compound  space group  system  method  volume [Å³/atom]  experiment
orthorhombic MgZn3Se3Te  Amm2  +1.5% biaxial strain in the (001) plane  PET-OMAD-S (machine-learned potential)  25.0  -
W2Mo  Cmmm  -  r2SCAN meta-GGA  15.8  -
TiO2-II  Pbcn  +1.2% uniaxial strain along [010]  GFN1-xTB (tight binding)  9.2  unstrained TiO2 (P42/mnm): volume = 10.39 Å³/atom (diffraction)
cubic indium bismuth phosphide (In4Bi3P)  P-43m  -  BLYP  39.4  -
tetragonal La-Ag-Mg-Ga compound LaAgMgGa4  P4/mmm  -  DFT (PBEsol)  20.7  -
orthorhombic MgHg4SeTe4  Imm2  at 4 GPa  DFT (PBEsol)  30.4  -
tetragonal titanium tantalum antimonide (TiTa2Sb)  P4_2/mmc  -  SevenNet-0 (machine-learned potential)  18.4  -
orthorhombic Rh-Cu compound RhCu3  Pmmm  -  r2SCAN meta-GGA  12.2  -
trigonal potassium lead fluoride (K2PbF6)  P-3m1  -  HISS  16.5  -
orthorhombic molybdenum tungsten nitride (Mo3WN2)  Pmm2  -  HSE06 hybrid DFT  11.8  -
ZrGeO4  Cmmm  -1.5% biaxial strain in the (001) plane  DFT (PBEsol)  10.9  unstrained ZrGeO4 (I41/a): volume = 10.41 Å³/atom (diffraction)
orthorhombic indium telluride (InTe)  Fmm2  -  vdW-DF-C09  35.5  InTe (Fm-3m): volume = 29.22 Å³/atom (diffraction)